SrMg2N2 (P-3m1), -0.8% biaxial strain in the (0001) plane / PET-OMAD-S (machine-learned potential) / mean atomic volume: 14.1 Å³/atom
InI (Cmcm), at 2 GPa / PET-OMAD-S (machine-learned potential) / mean atomic volume: 31.8 Å³/atom [measured: InI (Cmcm) at ambient pressure: volume 37.35 Å³/atom (diffraction)]
BN (Fmm2) / DFT-LDA / mean atomic volume: 8.7 Å³/atom [measured: BN (F-43m): volume 5.91 Å³/atom (diffraction)]
vacancy-ordered double perovskite PtCs₂Br₆ / PET-OMat-S (machine-learned potential) / mean atomic volume: 37.5 Å³/atom
Tl₃Ca (Pm3̄m) / GGA-PBEsol / mean atomic volume: 26.8 Å³/atom [measured: volume 27.54 Å³/atom (diffraction)]
Heusler AlAu₂Sc / PET-OMAD-S (machine-learned potential) / mean atomic volume: 17.2 Å³/atom
RbN₂ (I4/mmm) / MACE-MPA-0 (machine-learned potential) / mean atomic volume: 23.7 Å³/atom
CuAl2-type In₂Ag / GGA-PBEsol / mean atomic volume: 21.8 Å³/atom [measured: volume 22.17 Å³/atom (diffraction)]